{"compound": "KRb₃Ta₄O₁₂", "space_group": "Cm", "method": "SevenNet-l3i5 (machine-learned potential)", "cell volume per atom [Å³/atom]": 17}
{"compound": "NbWTi₂O₈", "space_group": "Cm", "method": "PET-MAD-S 1.6 (machine-learned potential)", "cell volume per atom [Å³/atom]": 12}
{"compound": "RhTaO₄", "space_group": "I4₁md", "method": "SevenNet-l3i5+D3(BJ) (machine-learned potential)", "cell volume per atom [Å³/atom]": 11}
{"compound": "W₄Ta₃Mo", "space_group": "Pm", "method": "GGA-PBE", "cell volume per atom [Å³/atom]": 17}
{"compound": "Si₃C₂Ge", "space_group": "I-4m2", "method": "PET-MAD-S 1.6 (machine-learned potential)", "cell volume per atom [Å³/atom]": 13}
{"compound": "rocksalt LaSe", "expt.": "volume 27.65 Å³/atom (diffraction)", "method": "GGA-PBEsol", "cell volume per atom [Å³/atom]": 27}
{"compound": "LiMg₇", "space_group": "Im-3m", "method": "PET-MAD-S 1.6 (machine-learned potential)", "cell volume per atom [Å³/atom]": 22}
{"compound": "W₂Re", "space_group": "Fmmm", "method": "EAM (force field)", "cell volume per atom [Å³/atom]": 15}
{"compound": "Au₃NbSeS₃", "space_group": "R3m", "method": "PET-OMAD-S (machine-learned potential)", "cell volume per atom [Å³/atom]": 26}
{"compound": "beta-quartz GeO₂", "space_group": "P6₂22", "expt.": "GeO2 (P42/mnm): volume 9.22 Å³/atom (diffraction)", "method": "r²SCAN+D3(BJ)", "cell volume per atom [Å³/atom]": 16}
{"compound": "CrF3", "space_group": "R-3c", "method": "DFT-LDA", "cell volume per atom [Å³/atom]": 10}
{"compound": "orthorhombic BaCl₂", "expt.": "volume 29.24 Å³/atom (diffraction)", "method": "PBE+D3(BJ)", "cell volume per atom [Å³/atom]": 30}
{"compound": "Ag₆InSn", "space_group": "P4/mmm", "method": "GGA-PBEsol", "cell volume per atom [Å³/atom]": 18}
{"compound": "HfZrO₄", "space_group": "Cmmm", "method": "SevenNet-0 (machine-learned potential)", "cell volume per atom [Å³/atom]": 13}
{"compound": "Si₂GeC", "space_group": "P-4m2", "method": "GGA-PBEsol", "cell volume per atom [Å³/atom]": 15}
{"compound": "CdZnGe₂O₆", "space_group": "R3", "method": "GGA-PBE", "cell volume per atom [Å³/atom]": 11}